Calculated properties

formula, symmetry, case, theory, remark, result, measured
rhombohedral La2FeAlO6, "R-3, #148", "ion: O, by: vacancy, directions: 3", "a search for hops corrected in HSE06 (with a learned potential, which alone relaxed some or all structures)", here with no correction for the supercell's size, "activation energy for oxygen migration in all three dimensions by the vacancy mechanism, calculated with HSE06 0.54 eV", -
(131)-oriented monoclinic Na2LiYIn2S6 surface, "C2/m, #12", against: water, "HSE06, as a correction to r2SCAN", -, HSE06 depth of the valence band maximum below the vacuum level 6.07 eV; HSE06 electron affinity 2.99 eV, -
(100)-oriented monoclinic LiTiTa3N5 surface, "C2, #5", -, r²SCAN, -, surface energy σ 2.2 J m⁻², -
TaCo, R-3m, -, r²SCAN, -, net magnetization 0.1 μB per atom, -
Li3Ta6W2Ir8Al5Sn3, R3m, (11-20) surface, r²SCAN, -, work function φ 4.1 eV, -
CuAlHf2N4, P3m1, (0001) surface, r²SCAN, -, surface energy σ 1.9 J m⁻², -
BaMg3Ga2Ge2O10Cl2, P-1, -, "HSE06 with spin-orbit coupling where it matters, at 300 K", -, conduction-band DOS effective mass from HSE06 0.44 m₀, -
orthorhombic LiCu2PS4, "Pmn21, #31", -, r²SCAN, -, atomic volume 18 Å³ per atom, -
orthorhombic Ba2PdGaSi2, "Pmm2, #25", -, optB88-vdW, -, atomic volume 27 Å³ per atom, -
monoclinic NiSnF8, "C2/m, #12", -, HSE06, -, calculated VBM–CBM gap 2.5 eV, -
monoclinic RuP4O11, "P21/c, #14", -, r2SCAN+rVV10, -, enthalpy of formation -2.0 eV per atom, -
trigonal SrMg2N2, "P-3m1, #164", -, r²SCAN, -, net magnetization 0.0 μB per atom, -
(10-14)-oriented rhombohedral Sc2BiSb surface, "R-3m, #166", slab: large, the study of adsorption in BEEF-vdW (on RPBE's structures), -, BEEF-vdW ensemble uncertainty in the O adsorption energy 0.35 eV, -
Ni3Ga3Sn, P-3m1, -, r²SCAN, -, atomic volume 15 Å³ per atom, -
scheelite lanthanum niobate, -, -, r²SCAN, -, mass density 5.78 g cm⁻³; energy above the lowest-energy combination of other phases -83 meV atom⁻¹; cohesive energy (E_coh) 7.04 eV per atom, "LaNbO4 (monoclinic, C2/c): density = 5.906 g/cm³ (powder, X-ray density, XRD unit cell)"
rhombohedral Sc3O, "R-3m, #166", -, r²SCAN, -, enthalpy of formation -1.5 eV per atom, -
triclinic PdInTe4, "P-1, #2", -, r2SCAN+rVV10, -, net magnetization 0.0 μB per atom, -
rhombohedral Ca3MoO6, "R-3, #148", -, "derived from HSE06, and from the study of self-trapping (r2SCAN, with the carrier's self-interaction removed), with any spin-orbit correction", -, "calculated energy gap, corrected for any spin-orbit coupling, minus the depth of the self-trapped electron state below the CBM 2.56 eV", -
hexagonal Y7Ga16Sb, "P6/mmm, #191", -, r²SCAN, -, bulk elastic modulus 78 GPa, -
orthorhombic La3Co, "Pnma, #62", -, r²SCAN, -, net magnetization 0.1 μB per atom, -
Li2MgHfZrN4, P21/m, -, HSE06, -, calculated minimum direct band gap 2.54 eV; calculated Eg^SOC 2.42 eV, -
Sr7NiSn8O24, Pm, -, r2SCANh, -, atomic volume 13 Å³ per atom, -
(107)-oriented tetragonal LaCuSb2 surface, "I4/mmm, #139", -, r²SCAN, -, work function φ 4.0 eV, -
NbReB2, Amm2, -, r²SCAN, -, net magnetization 0.0 μB per atom, -
tetragonal lanthanum tantalate (LaTaO4), "I41/a, #88", -, r²SCAN, -, r2SCAN-calculated ε_inf 4.15, "LaTaO4 (monoclinic P21/c): electronic permittivity = 4.63 (ceramic, 300 K, infrared reflectivity fit)"
PdTlPb, Fmmm, -, r²SCAN, -, modulus of elasticity in shear 18 GPa; elastic modulus 51 GPa, -
ringwoodite (magnesium orthosilicate), -, (100) slab, r²SCAN, -, surface energy σ 1.6 J m⁻², -
monoclinic copper germanium selenide (Cu2GeSe3), "Cc, #9", -, "the study of doping limits (r2SCAN, against HSE06's band edges)", -, n-type doping limit below the conduction band minimum -0.04 eV; p-type pinning energy relative to the VBM -0.67 eV, -
(110)-oriented cubic Cu3Ti2Ta2O12 surface, "Pn-3, #201", -, r2SCAN+U, may be polar, surface energy σ 1.4 J m⁻², -
Fe5Te4, I4/m, -, r²SCAN, -, atomic volume 20 Å³ per atom, -
orthorhombic magnesium nitride (Mg3N2), "Amm2, #38", -, r²SCAN, -, net magnetization 0.0 μB per atom, -
monoclinic NaNbN2, "C2/c, #15", -, HSE06, -, calculated VBM–CBM gap 2.2 eV, -